Computed values

formula & space group & case & method & remark & result & experiment \\
\hline
mercury sulfide & P6$_{3}$mc & +2.25% (0001) biaxial strain & WC & - & volume 26.6 Å3/atom & unstrained HgS (F-43m): volume 25.05 Å³/atom (diffraction) \\
orthorhombic perovskite magnesium metagermanate & - & +1% equibiaxial strain in (001), other strain components zero & GGA-PBEsol & - & calculated smallest direct gap 2.910 eV & unstrained MgGeO3 (Pbca): optical gap 5.68 eV (polycrystal, 295 K, diffuse reflectance) \\
Ga2AlPAs2 & Pm & +2% biaxial strain in the (001) plane, other dimensions held & SevenNet-0 (machine-learned potential) & - & energy relative to the unstrained structure 8.616 meV per atom; mean biaxial stress (tension positive) 2.908 GPa & - \\
Al$_{2}$TiLaO$_{6}$ & R32 & at p = 8 GPa & GGA-PBE & - & lattice parameter along the a axis 5.198 Å; c 12.86 Å; D$_{calc}$ 5.572 g/cm3; mean nearest-neighbour distance 1.944 Å; average Ti-site bond length (3 nearest neighbors) 2.034 Å & - \\
Si3C5 & P-43m & -0.75% biaxial strain in the (001) plane & WC & - & energy relative to the unstrained structure 2.106 meV per atom; mean biaxial stress (tension positive) -4.013 GPa & - \\
InGa4P3As2 & R3m & - & PET-OMAD-S (machine-learned potential) & without LO-TO splitting & top zone-centre optical mode 365 1/cm & - \\
Mg3SSeTe & P3m1, No. 156 & - & r²SCAN & - & B$_{0}$ 47 GPa & - \\
HfAl$_{2}$CaO$_{6}$ & R32 & - & MACE-MPA-0 (machine-learned potential) & without LO-TO splitting & top zone-centre optical mode 777 1/cm & - \\
antiperovskite AlGd$_{3}$C & - & +1% (001) biaxial strain & GGA-PBE & - & net spin moment 4.25 μB/atom & - \\
h-boron nitride & P6$_{3}$/mmc & [11-20] axis strained uniaxially by -2% & GFN1-xTB (tight binding) & - & calculated band gap 3.41 eV & unstrained BN (hexagonal, P63/mmc): band gap 5.9 eV (direct) \\
Sc$_{5}$GaN$_{6}$ & P-6m2 & - & GGA-PBEsol & - & CBM effective mass 0.50 mₑ & - \\
Rh$_{3}$AgPt & R3m & - & PET-OMAD-S (machine-learned potential) & - & elastic stiffness coefficient c$_{44}$ 73.66 GPa; Hill-averaged Poisson ratio 0.315; polycrystalline longitudinal sound velocity 5.035 km/s; transverse wave speed c$_{T}$ in a polycrystalline solid 2.619 km/s; Θ$_{D}$ (elastic) 359.0 K & - \\
Zr$_{2}$SbN$_{2}$ & I4/mmm & at p = 2 GPa & r²SCAN & - & lowest optical phonon frequency at Γ (imaginary shown as negative) 38.32 1/cm & - \\
AlCuCoHf & Pmm2 & - & optB86b-vdW & - & formation energy from the elements -0.17 eV/atom & - \\
ordered Ge$_{0.125}$Si$_{0.875}$ & Amm2 & - & PBE0 & - & calculated band gap 1.80 eV & - \\
Al$_{2}$GaAs$_{2}$Sb & P3m1 & - & GGA-PBEsol & without LO-TO splitting & top zone-centre optical mode 365 1/cm & - \\